Simulation summary

Within PET-OMat-S (machine-learned potential), Fe₃Ni₅ (space group Pmm2, #25) (+1% equibiaxial strain in (001)) is found to have a volume of 11 Å3/atom.
Within PBE, MgSiN2 (space group P-6m2) is found to have a volume of 13 Å3/atom.
Within PBE, GdKRu₂S₆ (space group P4/mmm, #123) is found to have a volume of 20 Å3/atom.
Si₅Sn (space group P2₁/m, #11) (-2% equibiaxial strain in (001)) was studied in LDA, where its volume equals 21 Å3/atom.
BiBr₂CuI₂ (space group P2/m, #10) was studied in PET-OMAD-S+D3(BJ) (machine-learned potential), where its volume equals 29 Å3/atom.
Within revTPSS, Al₂BaHfO₆ (space group P4/mmm, #123) (at p = 20 GPa) is found to have a volume of 10 Å3/atom.
NbReV₂Zr₂ (space group C2/m, #12) (+3% equibiaxial strain in (010)) was studied in PBEsol, where its volume equals 17 Å3/atom.
Within LDA, AsSbSe3 (space group Pnma) is found to have a volume of 25 Å3/atom.
BaCaTi2O6 (space group Pmm2) (+3% uniaxial strain along [010]) was studied in r2SCAN, where its volume equals 12 Å3/atom.
Within r²SCAN+D3(BJ), cadmium dichloride (space group R3̄m, #166) (+0.75% equibiaxial strain in (0001)) is found to have a volume of 25 Å3/atom. Measurements on unstrained CdCl2 (R-3m) find a volume of 24.94 Å³/atom (diffraction).
Within PET-OMAD-S (machine-learned potential), Ba3Zr2O7 (space group I4/mmm) is found to have a volume of 16 Å3/atom.
Within MACE-MPA-0+D3(BJ) (machine-learned potential), Br₆Cs₂PbSn (space group Fm3̄m, #225) (+0.8% strain applied along the [001] axis) is found to have a volume of 41 Å3/atom.